{"compound": "La2Pd3AgP4", "space_group": "C222", "system": "palladium-site platinum (PtPd) (4-fold site), 1 of 9 replaced", "method": "r2SCAN meta-GGA", "cell length a [Å]": 6.178, "b-axis length [Å]": 6.188, "lattice constant c [Å]": 9.664, "avg. dopant–NN distance (4 neighbors) [Å]": 2.537, "volume change per atom [%]": -0.029}
{"compound": "Ba2MgAs2", "space_group": "Cmc2_1", "system": "(100)-oriented surface, slab thickness = 9.1 Å", "method": "GGA-PBEsol", "E_vac − E_VBM [eV]": 3.29}
{"compound": "Ti5ZnSb2", "space_group": "I4/mcm", "system": "(101)-oriented surface, slab thickness = 6.9 Å", "method": "DFT-LDA", "remark": "doubtful: it includes the strain energy of another functional's geometry", "E_surf [J/m^2]": 2.01}
{"compound": "K2LiGaF6", "space_group": "Fm-3m", "method": "r2SCAN meta-GGA", "cell length a [Å]": 7.925, "lab value": "a = 7.97 Å (powder X-ray diffraction)"}
{"compound": "ordered SrS0.8Se0.2", "space_group": "C2/m", "method": "GGA-PBEsol", "S-wave velocity of the polycrystalline material [km/s]": 2.911, "θ_D^el [K]": 319.3}
{"compound": "Cu5SnAs", "space_group": "P4/mmm", "system": "arsenic-site germanium (GeAs), 1 of 4 replaced", "method": "DFT-LDA", "density of states within about 0.4 eV of the Fermi energy [states/eV per atom]": 0.286}
{"compound": "Mn3P", "space_group": "I-4", "method": "GGA-PBEsol", "density of states within about 0.4 eV of the Fermi energy [states/eV per atom]": 1.166, "spin polarisation in the vicinity of the Fermi level [%]": -1.62, "largest local spin magnetic moment μ_spin [μB]": 0.788}
{"compound": "PbGe2Br6", "space_group": "C2/m", "system": "sheet, 2 layers", "method": "rVV10", "E_vac − E_VBM [eV]": 6.79}
{"compound": "Mg2WRh3", "space_group": "P4/mmm", "system": "Zn substituting for Mg, 1 in 8", "method": "r2SCAN+SOC", "substitution energy E_sub [eV]": -0.05}
{"compound": "La2CuZn4Al3", "space_group": "P-4m2", "system": "neutral zinc vacancy (VZn) (site 2 of 3), relative to the pure elements, supercell of 30 atoms", "method": "r2SCAN+SOC", "remark": "doubtful: it includes the strain energy of another functional's geometry", "E_form [eV]": 1.37}
{"compound": "Rb2KCu3As2", "space_group": "R-3m", "system": "neutral copper-on-arsenic antisite defect (CuAs), 32-atom host supercell", "method": "HSE06 hybrid DFT", "calculated largest gap near E_F [eV]": 1.138, "calculated energy gap between occupied and unoccupied states [eV]": 1.138}
{"compound": "MgPt2Zn2Ga2", "space_group": "R-3m", "system": "neutral hydrogen in an interstitial position (H_i), relative to the pure elements, supercell of 28 atoms", "method": "r2SCAN-L", "remark": "doubtful: it includes the strain energy of another functional's geometry", "E_form [eV]": 0.81}
{"compound": "NbB2", "space_group": "P-3m1", "system": "W substituting for Nb, 1 in 18", "method": "GGA-PBEsol", "density of states within about 0.4 eV of the Fermi energy [states/eV per atom]": 0.347}
{"compound": "Na3InCl6", "space_group": "R3", "system": "Hg substituting for Na (site 3 of 3), 1 in 9", "method": "N12", "remark": "doubtful: it includes the strain energy of another functional's geometry", "substitution energy E_sub [eV]": 3.57}
{"compound": "CdSnBi2", "space_group": "I-42d", "method": "PET-MAD-S 1.6 (machine-learned potential)", "G_H [GPa]": 14.34, "Young's modulus E in the Hill approximation [GPa]": 38.17, "elastic tensor component C11 [GPa]": 48.84, "elastic tensor component C12 [GPa]": 32.09, "elastic tensor component C13 [GPa]": 31.52, "elastic tensor component C33 [GPa]": 50.36}
{"compound": "Ni3Cu5", "space_group": "Cmmm", "method": "HSE06 hybrid DFT", "bulk modulus [GPa]": 154}